DFT results

According to SCAN+rVV10, cubic NbCu₇ (#225) has a mean density of states in a window of roughly ±0.2 eV centred on E_F of 0.423 states/eV per atom, a spin polarization P close to the Fermi level of 37.22 % and a maximum spin magnetic moment on a single atom of 1.039 μ_B.
At the vdW-DF-C09 level, tetragonal Ru₇Ir (#123) shows a mean density of states in a window of roughly ±0.2 eV centred on E_F of 1.568 states/eV per atom, a spin polarization P close to the Fermi level of -2.89 % and a maximum spin magnetic moment on a single atom of 0.541 μ_B.
According to MACE-MPA-0 (machine-learned potential), orthorhombic U₃O₈ (#63) has a formation energy of -3.38 eV per atom. In the lab, U3O8 (alpha) shows a formation enthalpy of -3574.8 kJ/mol (298 K).
According to GLLB-SC, tetragonal TlHBr₂ (#140) (strained +4.5% in shear between [110] and [001]) has a m_e* of 0.36 m0.
According to LDA, tetragonal Rh₄IrPtAl₆ (#123) (remark: doubtful: it includes the strain energy of another functional's geometry) has a formation energy of -1.06 eV per atom.
At the PBEsol level, orthorhombic CuInTe₂ (#31) shows a volume per atom of 29.7 Å3/atom. Experimentally, CuInTe2 (I-42d) has a volume of 29.33 Å³/atom (diffraction).
At the PBE0 level, monoclinic PtCuO₂ (#10) shows a volume per atom of 12.0 Å3/atom.
At the SevenNet-0 (machine-learned potential) level, monoclinic PbCdTe₂ (#12) (remark: without LO-TO splitting) shows a highest-frequency Γ mode without LO–TO splitting of 112 1/cm.